| compound | space group | case | functional | remark | mean atomic volume [Å3/atom] | measured |
|---|---|---|---|---|---|---|
| ScCoC2 | Amm2 | - | SevenNet-l3i5 (machine-learned potential) | - | 10.6 | - |
| zinc-blende CdTe | F-43m | at 2 GPa | GGA-PBEsol | - | 32.8 | CdTe (F-43m) at ambient pressure: volume 34.01 Å³/atom (diffraction) |
| rhombohedral Be1 S4 Te1 Zn4 | R3m | - | HSE | - | 20.5 | - |
| tetragonal Sr2AlNbO6 (strontium aluminum niobate) | I4/m | -2.4% uniaxial strain parallel to [110] | BEEF-vdW | doubtful | 12.1 | - |
| WCo2Al3 | P4/mmm | - | GGA-PBEsol | - | 12.6 | - |
| L12 TiIr3 | - | -1% equibiaxial strain in (111) | HSE | - | 13.9 | unstrained TiIr3 (Pm-3m): volume 14.21 Å³/atom (diffraction) |
| hexagonal N2 Sc4 Se1 Sn1 | P-6m2 | - | LDA | - | 15.4 | - |
| tetragonal Cd1 Ga2 Zn1 Zr8 | P422 | - | OFR2 | - | 20.3 | - |
| tetragonal Ir1 O4 W1 | I4_1md | - | r²SCAN | - | 11.1 | - |
| tetragonal ordered GaP0.6As0.4 | I-4m2 | - | GFN1-xTB (tight binding) | - | 23.0 | - |
| tetragonal Mo3 Nb5 | P4/mmm | at 1.5 GPa | mBEEF | - | 16.5 | - |
| Rh2CdHg3 | Cmmm | +3% uniaxial strain along [010] | r²SCAN | - | 18.1 | - |
| rhombohedral Sb | R-3m | - | AM05 | - | 30.2 | volume 30.14 Å³/atom (diffraction) |
| orthorhombic Al2 Ba2 Ge1 Si1 Zn4 | Amm2 | - | HSE | - | 22.0 | - |
| cubic ordered Mg0.25Cd0.75O | P-43m | - | r²SCAN | - | 15.0 | - |
| PtAu4 | I4/m | -1.5% biaxial strain in the (100) plane | PET-OMAD-S (machine-learned potential) | - | 16.4 | - |
| trigonal Eu1 Mn2 P2 | P-3m1 | - | GGA-PBEsol | - | 16.3 | - |
| rhombohedral Cd1 S1 Te3 Zn3 | R3m | - | r²SCAN | - | 27.7 | - |
| rhombohedral Ga3 Ru1 Zn2 | R-3m | - | PET-OMat-S (machine-learned potential) | - | 16.2 | - |
| La2InAl | Fm-3m | - | LDA | - | 27.8 | - |
| monoclinic Cd2 In1 Na1 S3 Se1 | Cm | - | r²SCAN | - | 26.8 | - |
| alpha-BeCl2 | Ibam | - | PET-MAD-S 1.6+D3(BJ) (machine-learned potential) | - | 21.6 | volume 22.58 Å³/atom (diffraction) |
| trigonal I1 O6 Pb1 Sc1 | P312 | - | HISS | - | 14.5 | - |
| rhombohedral At1 Ba2 K1 O6 | R-3 | - | PET-MAD-S 1.6 (machine-learned potential) | - | 17.3 | - |